Simulation summary

Measurements on GeSe (Pnma) find an electron affinity of 4.27 eV (ionisation energy less the band gap). With DFT-LDA, we obtain for a freestanding sheet of orthorhombic GeSe (3-layer-thick film) an electron affinity of 3.88 eV.
With HSE03, we obtain for a freestanding sheet of PtSeS an electron affinity of 4.37 eV.
In the lab, BN (cubic, F-43m) shows an electron affinity of -0.3 eV. Calculations on the (110) surface of BN (space group F-43m) (7.6 Å film) with HSE06 hybrid DFT yield an electron affinity of 3.62 eV.
Calculations on the (100) surface of YVO4 (space group I41/amd) (3.6 Å film) with PBE+U yield an electron affinity of 3.42 eV.
Calculations on a freestanding sheet of 6H-CdI2 (space group P3m1) (3-layer-thick film) with r²SCAN+D4 yield an electron affinity of 3.85 eV.
With r2SCAN meta-GGA, we obtain for the KNa2SbS4 (001) surface (space group I-42m) (t_film = 7.8 Å) an electron affinity of 3.64 eV.
Calculations on the (100) facet of argutite (GeO2) (t_film = 4.5 Å) with DFT-LDA yield an electron affinity of 6.34 eV.
With rSCAN, we obtain for the (010) facet of TaVO5 (tantalum vanadium oxide) (space group P2_1/m) (t_film = 7.4 Å) an electron affinity of 5.05 eV.
In the lab, SrTiO3 (perovskite, Pm-3m) shows an electron affinity of 4.1 eV (single crystal). With DFT (PBE), we obtain for the tetragonal SrTiO3 (100) surface (space group I4/mcm) (t_film = 8.3 Å) an electron affinity of 3.65 eV.
Experimentally, PbTe (cubic, Fm-3m) has an electron affinity of 4.6 eV (298 K). Calculations on the rock-salt PbTe (001) surface (t_film = 19.3 Å) with DFT (PBE) yield an electron affinity of 3.61 eV.
Calculations on the Hg2MgSeTe2 (100) surface (space group I-4m2) (t_film = 6.9 Å) with HSE06 hybrid DFT yield an electron affinity of 4.17 eV.
With revPBE+D3(BJ), we obtain for the (11-20) surface of MgGeN2 (space group P3m1) (6.4 Å film) an electron affinity of 3.49 eV.
Calculations on the In2AlSb2As (100) surface (space group Imm2) (t_film = 6.6 Å) with r²SCAN+D3(BJ) yield an electron affinity of 4.58 eV.
Calculations on a (100)-oriented film of Y2Sc3N5 (yttrium scandium nitride) (t_film ≈ 10 Å, surface ∥ parent {211}_cubic) with DFT (PBEsol) yield an electron affinity of 2.81 eV.
With DFT (PBEsol), we obtain for the Zn2PI (11-20) surface (space group R3m) (t_film = 6.0 Å) an electron affinity of 3.63 eV.
Calculations on the (001) surface of Ti3O5 (space group Cmcm) (4.9 Å film) with DFT (PBE) yield an electron affinity of 3.69 eV.
With HSE03, we obtain for a sheet of BiSbSeTe2 (space group P2/m) (2 layers) an electron affinity of 4.48 eV.
With HSE06@PBE, we obtain for a freestanding sheet of ordered In0.5Ga0.5S (space group R3m) (1-layer) (remark: doubtful) an electron affinity of 4.25 eV.
With DFT (PBEsol), we obtain for a neutral selenium vacancy (V_Se) in a sheet of InGaSSe (cell size N_atoms = 36) (remark: doubtful) an electron affinity of 4.74 eV.
Calculations on the (010) surface of Ba6SiGeI4 (space group Fdd2) (7.1 Å film) with DFT (PBE) yield an electron affinity of 2.11 eV.
With PBE+D3(BJ), we obtain for a freestanding sheet of HfSSe (space group C2/m) (5-layer-thick film) an electron affinity of 5.22 eV.
Calculations on the (010) surface of SiSn (space group Cm) (4.2 Å film, hydrogen-capped) with r2SCAN meta-GGA yield an electron affinity of 3.05 eV.
Calculations on a freestanding sheet of Bi2Sb2Se3Te3 (space group Cm) (3-layer-thick film) with HSE06@PBE (remark: doubtful) yield an electron affinity of 4.93 eV.
With PBE0@PBE, we obtain for a sheet of In2TeS (remark: doubtful) an electron affinity of 3.63 eV.
Calculations on a freestanding sheet of ordered HfS1.5Se0.5 with rev-vdW-DF2 yield an electron affinity of 5.22 eV.
Calculations on a freestanding sheet of BiSbTe3 (space group Cm) (1-layer) with DFT-LDA (remark: doubtful) yield an electron affinity of 3.81 eV.
With PBEsol+D3, we obtain for a freestanding sheet of As2Se3 (space group P2_1/c) (1-layer) an electron affinity of 3.90 eV.
Calculations on the fluorite CaF2 (111) surface (t_film = 9.4 Å) with DFT (PBE) yield an electron affinity of 1.45 eV.
With DFT (PBEsol), we obtain for a sheet of WSSe (space group P-3m1) (1 layer) (remark: doubtful) an electron affinity of 3.86 eV.
Calculations on the HgCdSeTe (11-20) surface (space group R3m) (t_film = 9.1 Å) with DFT (PBE) yield an electron affinity of 4.34 eV.
With DFT (PBE), we obtain for the ordered Hf0.5Ti0.5O2 (100) surface (space group Pmn2_1) (t_film = 5.8 Å) an electron affinity of 3.44 eV.
Calculations on a freestanding sheet of ordered MoS1.5Se0.5 (space group C2/m) (2-layer-thick film) with PBE+D3(BJ) yield an electron affinity of 3.93 eV.